Q: What does rVV10 give for AgF2 (Cmce) (ε_biax = +1% in the (010) plane)?
A: The electronic DOS in a window of about ±0.2 eV centered on the Fermi energy is 0.620 states/eV per atom, the energy relative to the unstrained structure is 1.101 meV/atom and the average in-plane normal stress (+ tensile, − compressive) is 1.301 GPa.

Task: estimate the AM05 result for Ni2AuZn (I4/mmm).
Answer: avg. Fermi velocity v_F 2.901 10⁵ m/s

Task: estimate the rev-vdW-DF2 result for InOBr (Pmmn).
Answer: calculated band gap E_g 1.92 eV

Task: estimate the r²SCAN+SOC result for NbRu6Si5 (Cmmm) (remark: doubtful: it includes the strain energy of another functional's geometry).
Answer: formation energy from the elements -0.57 eV/atom

Q: What does r²SCAN+SOC give for ScPd5Al4 (P4/mmm)?
A: The calculated band gap E_g is 0.00 eV.

Q: What does HSE06 hybrid DFT give for Au3VTe4 (P-42m)?
A: The calculated band gap E_g is 0.00 eV.

In the lab, C18H12N4 (P-1) at ambient pressure shows a volume of 11.19 Å³/atom (295 K, diffraction).
Q: What does rVV10 give for C18H12N4 (P-1) (at p = 0.5 GPa)?
A: The volume per atom is 10.1 Å3/atom.

Q: What does MVS give for MgV2O6 (C2/m)?
A: The median of the energy distribution of optical transitions is 6.325 eV.

Task: estimate the PET-MAD-S 1.6+D3(BJ) (machine-learned potential) result for Rb2LiAsF6 (Fm-3m).
Answer: formation energy from the elements -2.77 eV/atom

Experiment gives TiO2 (I41/amd) a smallest direct gap of 3.5 eV (anatase).
Q: What does B3LYP give for anatase TiO2 (I41/amd)?
A: The calculated minimum direct band gap is 4.335 eV.

When PdSe2 (Pbca) is measured, the band gap is 0.4 eV (thermal gap).
Q: What does HSE12 give for 1T-PdSe2?
A: The calculated band gap E_g is 0.00 eV.

Task: estimate the PBEsol+SOC result for SmMn2Ge2 (I4/mmm).
Answer: calculated band gap E_g 0.00 eV

Q: What does r2SCAN meta-GGA give for CdZn2S3 (P3m1)?
A: The calculated minimum direct band gap is 1.819 eV.

Task: estimate the SevenNet-l3i5 (machine-learned potential) result for PdCu4Ag (F-43m).
Answer: volume per atom 13.5 Å3/atom

Task: estimate the r2SCAN meta-GGA result for Ti4CoAl3 (Cm).
Answer: length of lattice vector a 10.53 Å, lattice parameter b 3.022 Å, unit cell dimension c 9.084 Å, crystal density 4.483 g/cm³, mean nearest-neighbour (NN) spacing 2.610 Å and angle between the a and c axes of the conventional cell 121.9 deg

Task: estimate the DFT (PBEsol) result for Ru2Ir9Co (P4/mmm) (ε_biax = -1% in the (100) plane).
Answer: unit cell dimension c 11.26 Å, crystal density 20.43 g/cm³, mean nearest-neighbour (NN) spacing 2.647 Å, minimum distance from Co to its nearest neighbors 2.634 Å, longest Co–X distance (X = first-shell neighbor) 2.681 Å and ε_zz (z normal to the (100) plane) 0.797 %